Computed values

Q: What does hybrid DFT (HSE06) give for LiRbSe (P4/nmm, no. 129)?
A: The calculated smallest direct gap is 3.34 eV and the calculated SOC-corrected band gap is 3.14 eV.

Q: What does hybrid DFT (HSE06) give for ScGd3O6 (Ia-3, no. 206)?
A: The calculated smallest direct gap is 4.92 eV.

Q: What does hybrid DFT (HSE06) give for Al6Sr4O13 (I-43m, no. 217)?
A: The calculated smallest direct gap is 4.96 eV and the calculated SOC-corrected band gap is 4.92 eV.

Q: What does HSE06+D3 give for ordered ZnSe0.8S0.2 (R3m, no. 160)?
A: The calculated smallest direct gap is 2.55 eV, the density is 5.19 g/cm3 and the decomposition energy ΔEd (compound minus competing phases) is 8 meV per atom.
Measurements on ZnSe0.8S0.2 (P63mc) find a band gap of 2.84 eV (nanostructure, UV-vis absorption edge).

Q: What does hybrid DFT (HSE06) give for Cu2GeSeS2 (Cc)?
A: The calculated smallest direct gap is 1.09 eV and the calculated SOC-corrected band gap is 1.08 eV.

Q: What does hybrid DFT (HSE06) give for V2SnO6 (P42/mnm, no. 136)?
A: The calculated smallest direct gap is 2.62 eV and the calculated SOC-corrected band gap is 2.40 eV.

Task: estimate the hybrid DFT (HSE06) result for SnHgAg2TeSe3 (Cm, no. 8).
Answer: calculated smallest direct gap 0.26 eV

Task: estimate the PBE0 result for Sr3Al2O6 (I4/mmm).
Answer: calculated smallest direct gap 4.63 eV, calculated SOC-corrected band gap 4.41 eV, density 4.85 g/cm3 and decomposition energy ΔEd (compound minus competing phases) 54 meV per atom
As measured, Sr3Al2O6 (Pa-3) has a band gap of 6.3 eV.

Q: What does hybrid DFT (HSE06) give for GaMnCuS3 (Cm, no. 8)?
A: The calculated smallest direct gap is 2.06 eV and the calculated SOC-corrected band gap is 2.05 eV.

Q: What does hybrid DFT (HSE06) give for Zn3SeS2 (Cc)?
A: The calculated smallest direct gap is 2.99 eV.

Q: What does hybrid DFT (HSE06) give for SnCa2SiAs4 (I-4, no. 82)?
A: The calculated smallest direct gap is 1.68 eV.

Q: What does hybrid DFT (HSE06) give for La2SrO4 (Cmce, no. 64)?
A: The calculated smallest direct gap is 4.34 eV, the calculated SOC-corrected band gap is 4.17 eV, the density is 5.39 g/cm3 and the decomposition energy ΔEd (compound minus competing phases) is 197 meV per atom.

Q: What does hybrid DFT (HSE06) give for KInO (C2/m)?
A: The calculated smallest direct gap is 1.43 eV.

Task: estimate the hybrid DFT (HSE06) result for KSrAg2Te4 (Cc).
Answer: calculated smallest direct gap 0.13 eV, density 5.77 g/cm3 and decomposition energy ΔEd (compound minus competing phases) -9 meV per atom

Task: estimate the hybrid DFT (HSE06) result for BeLiRbTe2 (I-4m2, no. 119).
Answer: calculated smallest direct gap 2.92 eV

Q: What does hybrid DFT (HSE06) give for GdCsSe4 (P4/nbm, no. 125)?
A: The calculated smallest direct gap is 2.01 eV.